Calculated properties

Crystal; Space group; Case; Method; Result; observed
FeNi2Ga; P4/mmm; at 5 GPa; GGA-PBEsol; "lattice constant a 3.541 Å; lattice constant c 3.515 Å; density 9.153 g/cm³; mean distance to the nearest neighbour 2.495 Å; shortest distance from Ga to its first shell of neighbours 2.495 Å; longest distance from Ga to its first shell of neighbours 2.504 Å"; -
Ni3LuSi2; P6/mmm; -; MACE-MPA-0 (machine-learned potential); volume 13.7 Å³/atom; -
RhPtMnTa; I-4m2; -; r²SCAN; bulk modulus 214 GPa; -
CuUCsSe3; Cmcm; -; LDA; volume 26.7 Å³/atom; volume = 29.22 Å³/atom (153 K, diffraction)
NiPt2Fe; P4/mmm; -0.75% biaxial strain in the (001) plane; HSE06; net magnetic moment 1.40 μB/atom; -
Mn4Y3Ge4; Immm; -; vdW-DF2; calculated band gap 0.00 eV; -
PtNi; Amm2; +0.5% uniaxial strain along [001]; CHGNet 0.3.0 (machine-learned potential); "energy relative to the unstrained cell 0.097 meV/atom; uniaxial stress, positive in tension 0.469 GPa"; -
ScLi3As2; P-3m1; -; r²SCAN; formation energy -1.07 eV/atom; -